Simulation summary

monoclinic gallium(III) oxide, Be at the Ga position neighboring N at the O position (Be_Ga–N_O) by DFT-r2SCAN => lowest energy found relative to the nearest pair (charge -2, 3.4 Å apart) -0.62 eV, lowest energy found relative to the nearest pair (charge -2, 3.57 Å apart) -0.61 eV, lowest energy found relative to the nearest pair (charge -2, 4.23 Å apart) -0.62 eV, lowest energy found relative to the nearest pair (charge -2, 4.34 Å apart) -0.67 eV, lowest energy found relative to the nearest pair (charge -2, 4.41 Å apart) -0.74 eV
FeCa6N5 (space group No. 193), (10-12) surface, top layer Ca, then N, Ca, N, Ca and N, from the bulk band edges by DFT-r2SCAN => ionization energy 1.9 eV
Ag2GeTeS2 (space group No. 44), N at the Te position (N_Te), growth conditions most conducive to defect formation by r2SCAN+rVV10 with HSE06 band edges => formation energy with Fermi level in mid gap 2.73 eV
Cu2Sb-type manganese aluminum germanide, dilute Sr solute by DFT-r2SCAN (remark: it replaces Al) => heat of solution at saturation 3.30 eV, change of volume 26.0 Å³ per solute atom
Ir5RhW2 (space group No. 38), (011) surface, top layer RhIr, then WIr and, on the other side, top layer 2 Ir, then WIr by DFT-r2SCAN => mean surface energy 3.01 J/m², mean tensile surface stress averaged over directions 3.3 N/m
ordered GeTe0.5Se0.5 (space group No. 6), Se on the Ge site (Se_Ge), 1b site (0.46, 0.5, 0.47), under growth conditions most favorable to the defect by r2SCAN+rVV10 with HSE06 band edges (remark: further charges may be stable) => formation energy with Fermi level in mid gap 0.85 eV
B1 lead telluride by r2SCAN+rVV10 => volume 34 Å³/atom; vs experimental value: volume 33.73 Å³/atom (diffraction)
AlIn2P3 (space group No. 119), (001) surface, top layer half a plane of In, then P and In, from the bulk band edges by DFT-r2SCAN => electron affinity 2.8 eV
Sn3BaO4 (space group No. 190), (10-10) surface, top layer Sn, then BaO, from the bulk band edges by DFT-HSE06 => electron affinity 2.2 eV
As2O5 (space group P41212), (100) surface, ending in O over O and As by DFT-r2SCAN => filled surface states above valence top 0.46 eV, tensile surface stress averaged over directions -1.0 N/m
Ni0.625Ge0.375O (space group No. 225), random alloy by r2SCAN+U (remark: The cell didn't keep the structure that is given, since its atoms moved up to 1.1 Å from their sites and it was strained by 5%, so its values are those of a distorted form) => mean lengths of the given structures bonds (Ni–O) 2.21 Å, mean lengths of the given structures bonds (Ge–O) 2.53 Å
ordered BeGeAs0.5P1.5 (space group No. 5), (100) surface, top layer half a plane of AsP, then BeGe, from the bulk band edges by DFT-r2SCAN => electron affinity 4.5 eV
Na3BP2 (space group P21/c), P vacancy, site 4e at 0.45 0.06 0.73 by r2SCAN with HSE06 band edges (remark: further charges may be stable) => unpaired electrons (charge +1) 0.00, unpaired electrons (charge 0) 1, unpaired electrons (charge -1) 2
GaInCuAgTe4 (space group No. 82), Sn at the In position (Sn_In) by r2SCAN+rVV10 with HSE06 band edges => unpaired electrons (charge +1) 0.00, unpaired electrons (charge 0) 1, unpaired electrons (charge -1) 0.00
SnTiO3 (space group No. 11), (111) surface, top layer Sn (out of SnO), then O, O, O (out of SnO) and Ti, from the bulk band edges by DFT-HSE06 => electron affinity 2.5 eV
C10H9AgF3N3O3S (space group No. 2), (1-12) surface, top layer 2 F, then H (out of 4 H), H, C (out of CONH), C (out of C4ON), CF, ON (out of CONS), half a plane of C4H6, CS (out of CONS), C, C3ON (out of C4ON), ONH (out of CONH), Ag, 3 H (out of 4 H) and 2 F by r2SCAN+rVV10 => outer atoms move out from slab middle (F) 0.09 Å
Ni2V4N (space group No. 227) by DFT-r2SCAN => net magnetic moment 0.0 μB/atom
polar orthorhombic hafnia (space group No. 29), Mg at the Hf position neighboring Sc at the Hf position (Mg_Hf–Sc_Hf) by DFT-HSE06 => metastable transition level above valence band (-1/-2) 1.94 eV, metastable transition level below conduction band (-1/-2) 4.14 eV, metastable transition level above valence band (-2/-3) 1.44 eV, metastable transition level below conduction band (-2/-3) 4.65 eV
Fe2Y2Ba4O11 (space group No. 26), (110) surface, top layer O, then 2 O by r2SCAN+U => surface energy 1.0 J/m2
PtNi4 (space group No. 87), (101) surface, top layer Ni, then Ni and Pt by DFT-r2SCAN => outer atoms move out from slab middle (Ni) -0.20 Å
boron arsenide (space group No. 216), diffusion of the Hf_B-V_B complex, zinc-blende, q=-2 by DFT-r2SCAN (remark: In r2SCAN the search met a form with two or more host atoms on other elements' sites, 1.5 eV under the path's top; In r2SCAN, at the lowest form, the triplet lies only +0.37 eV from the closed shell before it relaxes, and it has a path only in the smaller cell) => migration barrier (in all three dimensions) 3.19 eV
AlYSi (space group No. 63), (010) surface, top layer Y, then Si by DFT-r2SCAN => outer atoms move out from slab middle (Y) -0.22 Å
tricadmium silicate (space group No. 129), F at the O position (F_O), Wyckoff 2c, x = 0.25, y = 0.25, z = 0.89, in the chemical potential limit that most favors the defect by r2SCAN with HSE06 band edges (remark: further charges may be stable; Its formation energy is below zero at every Fermi level, so either the crystal takes up this defect in bulk, or a competing phase that would limit it isn't listed) => formation energy with Fermi level at valence band top (charge +1) -2.76 eV, formation energy with Fermi level at valence band top (charge 0) -0.26 eV
baddeleyite-type titanium dioxide (space group No. 14), Li in an interstitial position (Li_i) by r2SCAN with HSE06 band edges (remark: further charges may be stable) => unpaired electrons (charge +1) 0.00, unpaired electrons (charge 0) 1
CuMgAs (space group No. 129), Mg on the Cu site (Mg_Cu) by DFT-HSE06 (remark: further charges may be stable) => transition level above valence band (+1/0) 0.22 eV, transition level below conduction band (+1/0) 0.01 eV
CdPdEu (space group No. 62), (210) surface, top layer Pd, then Eu by DFT-r2SCAN => work function 3.2 eV
ZnSeO3 (space group Pbca), (010) surface, ending in O over ZnO, from the bulk band edges by DFT-HSE06 => ionization energy 7.8 eV
Cd2SnGeP4 (space group I-4), (110) surface, ending in CdGeP2 over P and, on the other side, ending in P over CdSn by DFT-r2SCAN => mean surface energy 0.70 J/m², empty surface states below conduction bottom 0.11 eV, mean tensile surface stress averaged over directions 0.6 N/m
δ-dinickel silicide, dilute Rh solute by DFT-r2SCAN (remark: it replaces Ni) => heat of solution at saturation 0.21 eV, change of volume 4.2 Å³ per solute atom
Sn7Gd3 (space group No. 65), (110) surface, top layer Sn, then Gd, Sn, Sn, Gd, Sn and Sn by DFT-r2SCAN => work function 4.0 eV
Hf3NbO (space group Pm-3m), (110) surface, ending in half a plane of Hf over HfNbO by DFT-r2SCAN => surface energy 2.1 J/m2
GeAsTe3 (space group No. 11), (100) surface, top layer half a plane of Ge, then Te by r2SCAN+rVV10 => mean surface energy 0.35 J/m², mean tensile surface stress averaged over directions 0.3 N/m